Simulation summary

- In<sub>2</sub>AlAs<sub>3</sub> (P3m1), Ge atom occupying an As lattice site (site 5 of 6), 1 in 24: r²SCAN+rVV10 (remark: doubtful: the moment doesn't fit the electron count, so bands are partly filled on this k-mesh) calculated width of the largest electronic gap close to E<sub>F</sub> 0.239 eV, calculated HOMO-LUMO gap 0.000 eV
- SnSi4C5 (P3m1), neutral H interstitial, 40-atom cell: DFT-PBE calculated width of the largest electronic gap close to E<sub>F</sub> 0.769 eV, calculated HOMO-LUMO gap 0.000 eV
- ordered Mg<sub>0.5</sub>Cd<sub>0.5</sub>SnO<sub>3</sub> (R3), Tl atom occupying a Cd lattice site, 1 in 4: DFT-PBEsol calculated width of the largest electronic gap close to E<sub>F</sub> 1.280 eV, calculated HOMO-LUMO gap 0.000 eV
- Al<sub>4</sub>C<sub>3</sub> (C2/m), neutral vacant Al site (site 2 of 2), under +1.2% of biaxial strain in the (11-20) plane, 28-atom cell: HSEsol (remark: doubtful: the moment doesn't fit the electron count, so bands are partly filled on this k-mesh) calculated width of the largest electronic gap close to E<sub>F</sub> 2.085 eV, calculated HOMO-LUMO gap 0.000 eV, net spin magnetic moment per cell 0.744 μB, highest spin magnetic moment among all atomic sites 0.098 μB; vs measured: undoped Al4C3 (R-3m): band gap = 3.0 eV (approximate value)
- SiPCl (P1), Br substituting for Cl, 1 in 10: DFT-HSE06 calculated width of the largest electronic gap close to E<sub>F</sub> 1.164 eV, calculated HOMO-LUMO gap 1.164 eV
- YInN<sub>2</sub> (P-3m1), O atom occupying a N lattice site (next to 3 In and 3 Y), 16.7% O: RPBE (remark: doubtful) calculated width of the largest electronic gap close to E<sub>F</sub> 0.443 eV
- AlBNP (P3m1): PBE+D3(BJ) calculated width of the largest electronic gap close to E<sub>F</sub> 0.559 eV, calculated HOMO-LUMO gap 0.559 eV
- Se (P3121), neutral C interstitial, 27-atom cell: DFT-HSE06 calculated width of the largest electronic gap close to E<sub>F</sub> 0.515 eV, calculated HOMO-LUMO gap 0.515 eV; vs measured: undoped Se (P3121): band gap = 1.8 eV (298 K)
- KLaTi2O6 (Amm2), N substituting for O (site 3 of 3), 1 in 18: PBE+U calculated width of the largest electronic gap close to E<sub>F</sub> 1.641 eV, calculated HOMO-LUMO gap 0.171 eV
- CaPbF<sub>4</sub> (P2<sub>1</sub>/m), O atom occupying a F lattice site (site 1 of 4), 6.25% O: DFT-PBEsol calculated width of the largest electronic gap close to E<sub>F</sub> 3.894 eV, calculated HOMO-LUMO gap 0.267 eV
- ordered In<sub>0.125</sub>Ga<sub>0.875</sub>Se (P1): PBE+D4 calculated width of the largest electronic gap close to E<sub>F</sub> 0.692 eV, calculated HOMO-LUMO gap 0.692 eV
- LiLa<sub>4</sub>CuO<sub>8</sub> (Cmmm), neutral vacant O site (next to 1 Cu and 1 Li), 28-atom cell: HSEsol (remark: doubtful) calculated width of the largest electronic gap close to E<sub>F</sub> 1.053 eV
- TiSiO<sub>4</sub> (F-43m), Al atom occupying a Si lattice site, 1 in 4: DFT-r2SCAN calculated width of the largest electronic gap close to E<sub>F</sub> 4.607 eV, calculated HOMO-LUMO gap 0.000 eV
- LiC (Immm), B atom occupying a C lattice site, under -1.5% of biaxial strain in the (100) plane, 1 in 16: mBJ (remark: doubtful) calculated width of the largest electronic gap close to E<sub>F</sub> 2.372 eV
- ordered Ge<sub>1.5</sub>Si<sub>1.5</sub>N<sub>4</sub> (P-6): r²SCAN+D3(BJ) calculated width of the largest electronic gap close to E<sub>F</sub> 3.433 eV, calculated HOMO-LUMO gap 3.433 eV
- Sn<sub>2</sub>PtSSe<sub>5</sub>, nanosheet: rev-vdW-DF2 calculated width of the largest electronic gap close to E<sub>F</sub> 0.960 eV, calculated HOMO-LUMO gap 0.960 eV
- ordered Mg<sub>0.75</sub>Cd<sub>0.125</sub>Zn<sub>0.125</sub>O (P4/mmm): HSE06@PBE calculated width of the largest electronic gap close to E<sub>F</sub> 2.734 eV, calculated HOMO-LUMO gap 2.734 eV
- Sc2InN3 (Immm): rSCAN calculated width of the largest electronic gap close to E<sub>F</sub> 1.553 eV, calculated HOMO-LUMO gap 1.553 eV
- Cs<sub>2</sub>ZnBr<sub>4</sub> (Pnma), Te atom occupying a Br lattice site (site 3 of 3), 1 in 16: HSE06@PBE calculated width of the largest electronic gap close to E<sub>F</sub> 1.961 eV, calculated HOMO-LUMO gap 1.361 eV, net spin magnetic moment per cell 1 μB, highest spin magnetic moment among all atomic sites 0.346 μB
- ordered GeS<sub>0.25</sub>Se<sub>0.75</sub> (Pm), B atom occupying a Ge lattice site (site 3 of 4), 1 in 16: rev-vdW-DF2 calculated width of the largest electronic gap close to E<sub>F</sub> 0.677 eV, calculated HOMO-LUMO gap 0.000 eV; vs measured: GeS0.25Se0.75 (alloy, Pnma): band gap = 1.27 eV (nanostructure, diffuse reflectance)
- Si<sub>2</sub>N<sub>2</sub>O (Cmc2<sub>1</sub>), neutral vacant O site, 40-atom cell: DFT-HSE06 calculated width of the largest electronic gap close to E<sub>F</sub> 5.696 eV, calculated HOMO-LUMO gap 5.696 eV
- In<sub>6</sub>AlAs<sub>7</sub> (P1), neutral vacant As site (site 5 of 7), 28-atom cell: SCAN calculated width of the largest electronic gap close to E<sub>F</sub> 0.209 eV, calculated HOMO-LUMO gap 0.000 eV
- Ta3NbO10 (Cm): rev-vdW-DF2 calculated width of the largest electronic gap close to E<sub>F</sub> 1.849 eV, calculated HOMO-LUMO gap 1.849 eV
- ordered Hf<sub>0.25</sub>Zr<sub>0.25</sub>Ti<sub>0.5</sub>O<sub>2</sub> (P2), neutral Hf-on-Ti antisite (site 2 of 2), 24-atom cell: DFT-PBEsol calculated width of the largest electronic gap close to E<sub>F</sub> 3.280 eV, calculated HOMO-LUMO gap 3.280 eV
- Na<sub>2</sub>PdC<sub>2</sub> (P-3m1), Mg atom occupying a Na lattice site, under -1.2% of biaxial strain in the (0001) plane (on the ordered crystal's own axes), 1 in 12: DFT-PBE calculated width of the largest electronic gap close to E<sub>F</sub> 0.740 eV, calculated HOMO-LUMO gap 0.000 eV; vs measured: undoped Na2PdC2 (P-3m1): smallest direct gap = 2.09 eV (powder, diffuse reflectance)
- ordered Sc<sub>0.25</sub>Al<sub>0.75</sub>N (Pmm2): DFT-HSE06 calculated width of the largest electronic gap close to E<sub>F</sub> 3.909 eV, calculated HOMO-LUMO gap 3.909 eV
- ordered WSe<sub>0.5</sub>Te<sub>1.5</sub> (P3m1): DFT-PBE calculated width of the largest electronic gap close to E<sub>F</sub> 0.795 eV, calculated HOMO-LUMO gap 0.795 eV
- Sr<sub>2</sub>CaTeO<sub>6</sub> (P2<sub>1</sub>/c): HSE06@PBE calculated width of the largest electronic gap close to E<sub>F</sub> 5.242 eV, calculated HOMO-LUMO gap 5.242 eV; vs measured: band gap = 3.75 eV (monoclinic double perovskite, ceramic, UV-vis diffuse reflectance)
- InGa<sub>5</sub>N<sub>6</sub> (Cm): HSE06@PBE calculated width of the largest electronic gap close to E<sub>F</sub> 2.226 eV, calculated HOMO-LUMO gap 2.226 eV
- ordered In<sub>0.5</sub>Ga<sub>0.5</sub>N (Cm), neutral N self-interstitial, 36-atom cell: PBE+D3 calculated width of the largest electronic gap close to E<sub>F</sub> 0.398 eV, calculated HOMO-LUMO gap 0.000 eV; vs measured: In0.5Ga0.5N (alloy, wurtzite, P63mc): band gap = 1.75 eV (film, 295 K, optical absorption)
- Al<sub>6</sub>As<sub>2</sub>PSb<sub>3</sub> (P31m), Se atom occupying a Sb lattice site, 16.7% Se: DFT (LDA) calculated width of the largest electronic gap close to E<sub>F</sub> 0.256 eV, calculated HOMO-LUMO gap 0.000 eV
- kesterite-type Cu<sub>2</sub>ZnSnS<sub>4</sub>, neutral vacant Zn site, 32-atom cell: DFT (LDA) (remark: doubtful: the moment doesn't fit the electron count, so bands are partly filled on this k-mesh) calculated width of the largest electronic gap close to E<sub>F</sub> 0.331 eV, calculated HOMO-LUMO gap 0.000 eV